Simulation summary

Within r2SCANh, cryolite (Na3AlF6) is found to have a high-frequency dielectric constant of 1.81.
ZrSnS3 (Pnma, orthorhombic) was studied in rVV10, where its lattice parameter a equals 9.359 Å, its b lattice parameter equals 3.783 Å and its c-axis length equals 13.842 Å. When it is measured, a = 9.188, b = 3.717, c = 13.839 Å (diffraction, on the paper's own axes).
InI (Cmcm) was studied in vdW-DF2, where its theoretical bandgap equals 1.76 eV.
Within PBE+D3, cubic Y2O3 is found to have a compression modulus of 143 GPa. In experiments on Y2O3 (Ia-3), the bulk modulus is 147 GPa (C-type cubic bixbyite, powder, high-pressure XRD).
HgF (I4/mmm, tetragonal) was studied in r2SCANh, where its lattice parameter a equals 3.668 Å and its c-axis length equals 10.957 Å. In experiments on HgF (I4/mmm), a = 3.67, c = 10.9 Å (D3_1 type).
Within MS2, RhSn2 (I4/mcm, tetragonal) is found to have a mean atomic volume of 19.8 Å³ per atom. When it is measured, the volume is 19.37 Å³/atom (diffraction).
Within vdW-DF2, Rb2Zn3(SeO3)4 (P21/c, monoclinic) is found to have a lattice parameter a of 14.651 Å, a b lattice parameter of 7.075 Å, a c-axis length of 14.963 Å and a lattice angle β of 93.73 °.
NaLiHSiB3O8 (P21/c, monoclinic) was studied in optB86b-vdW, where its mean atomic volume equals 9.9 Å³ per atom. As measured, it has a volume of 9.90 Å³/atom (298 K, diffraction).
Li2Pd3B (P4332, cubic) was studied in vdW-DF-cx, where its longitudinal acoustic velocity (v_L) equals 4.82 km/s, its S-wave velocity V_S equals 2.13 km/s and its T_Debye equals 301 K. When it is measured, the Debye temperature is 221 K (cubic P4_332, calorimetric).
Cs2Ag2TiS4 (P42/mcm, tetragonal) (at the r2SCAN+rVV10 geometry) was studied in B3LYP, where its theoretical smallest direct gap equals 3.23 eV.
Within DFT (LDA), Ce3Ga3Ge2O10S3 (P-62c, hexagonal) is found to have a mean atomic volume of 14.8 Å³ per atom.
monazite LaPO4 was studied in DFT (LDA), where its orientation-averaged shear modulus G equals 57.5 GPa, its polycrystalline Young's modulus E equals 150 GPa, its Poisson coefficient ν in the isotropic approximation equals 0.303, its stiffness matrix element C11 equals 274 GPa, its stiffness matrix element C12 equals 78.0 GPa and its stiffness matrix element C13 equals 73.8 GPa. As measured, LaPO4 (P21/c) has a shear modulus of 58 GPa (polycrystal), a Young's modulus of 133 GPa (monazite) and a Poisson's ratio of 0.28 (monazite).
BaMnF4 (Cmc21, orthorhombic) was studied in DFT (PBEsol) (remark: in its own antiferromagnetic order), where its magnetic moment per atom equals 0.00 Bohr magnetons per atom.
Within r2SCAN+rVV10, c-Hf3N4 is found to have a lattice parameter a of 6.686 Å. Experimentally, it has a = 6.701 Å (powder X-ray diffraction).
Within rVV10, Ba6Al4(B6O13)(B6O14)(BO3)2 (P-1, triclinic) is found to have a mean atomic volume of 12.7 Å³ per atom. When it is measured, the volume is 12.44 Å³/atom (290 K, diffraction).
Within r2SCAN+D4, olivine Co2SiO4 is found to have a compression modulus of 154 GPa. When it is measured, the bulk modulus is 150.2 GPa (olivine).
Nb5Ga3 (I4/mcm, tetragonal) was studied in vdW-DF-cx, where its E_form equals -0.36 eV atom⁻¹. Measurements on Nb5Ga3 (I4/mcm) find a formation enthalpy of -212 kJ/mol (powder, high-temperature direct synthesis calorimetry).
Within r2SCAN0, Cu4O3 (I41/amd) is found to have a theoretical bandgap of 3.75 eV. Measurements on Cu4O3 (I41/amd) find a band gap of 1.34 eV (film, UV-visible transmission).
ZnTe was studied in r2SCANh, where its orientation-averaged shear modulus G equals 25.6 GPa, its polycrystalline Young's modulus E equals 65.5 GPa, its Poisson coefficient ν in the isotropic approximation equals 0.282, its stiffness matrix element C11 equals 72.3 GPa, its stiffness matrix element C12 equals 39.0 GPa and its stiffness matrix element C13 equals 39.0 GPa. Experimentally, it has a shear modulus of 23.4 GPa, a Young's modulus of 61.1 GPa, a Poisson's ratio of 0.31, a C11 of 71.3 GPa (300 K) and a C12 of 40.7 GPa (cubic).
cubic perovskite KNiF3 was studied in HSE06+D3, where its compression modulus equals 88 GPa. In experiments on KNiF3 (Pm-3m), the bulk modulus is 83.41 GPa (perovskite, 298 K, isothermal, ultrasonic pulse).
half-Heusler TiCoSb (F-43m) was studied in r2SCAN+D4, where its orientation-averaged shear modulus G equals 86.6 GPa, its polycrystalline Young's modulus E equals 220 GPa, its Poisson coefficient ν in the isotropic approximation equals 0.268, its stiffness matrix element C11 equals 295 GPa, its stiffness matrix element C12 equals 88.8 GPa and its stiffness matrix element C13 equals 88.8 GPa. As measured, TiCoSb (F-43m) has a Young's modulus of 196 GPa (half-Heusler, polycrystal, PEM).
Within r2SCAN+rVV10, L12 FePt3 (Pm-3m, cubic) is found to have a cohesive energy (E_c) of 6.12 eV atom⁻¹.
Within HSE06+D3, ZnSc2S4 thiospinel is found to have a theoretical bandgap of 1.51 eV. In the lab, ZnSc2S4 (Fd-3m) shows a band gap of 2.07 eV (powder, diffuse reflectance).
Within PET-OMat, Reuss's bound at 300 K, on a structure that the potential relaxed and DFT didn't, B2 CoAl (Pm-3m, cubic) is found to have a compression modulus of 168 GPa. As measured, it has a bulk modulus of 162 GPa (CsCl type).
LuCd4O(BO3)3 (Cm, monoclinic) was studied in PBE0, where its E_form equals -2.11 eV atom⁻¹.
ilmenite-type MgTiO3 was studied in BLYP, where its NAC-corrected ω_max at Γ equals 767 cm⁻¹.
calcite-type GaBO3 was studied in r2SCAN0, where its mean atomic volume equals 8.4 Å³ per atom. In the lab, it shows a volume of 8.53 Å³/atom (100 K, diffraction).
Within optB86b-vdW, SrSeO4 (P21/c, monoclinic) is found to have an E_form of -1.81 eV atom⁻¹. In experiments on it, the formation enthalpy is -1143 kJ/mol (298 K).
CoPS3 (C2/m, monoclinic) was studied in RPBE (remark: it relaxed far from the starting structure), where its E_form equals -0.17 eV atom⁻¹.
L21 Ni2NbAl was studied in PBE0, where its E_form equals -0.47 eV atom⁻¹.
rock-salt EuSe (Fm-3m, cubic) was studied in vdW-DF2, where its E_form equals -2.10 eV atom⁻¹. In the lab, it shows a formation enthalpy of -392.4 kJ/mol (rock-salt, 298 K).
Within r2SCAN0, orthorhombic Ba2SiO4 is found to have a mean atomic volume of 15.8 Å³ per atom. In the lab, Ba2SiO4 (Pnma) shows a volume of 15.84 Å³/atom (diffraction).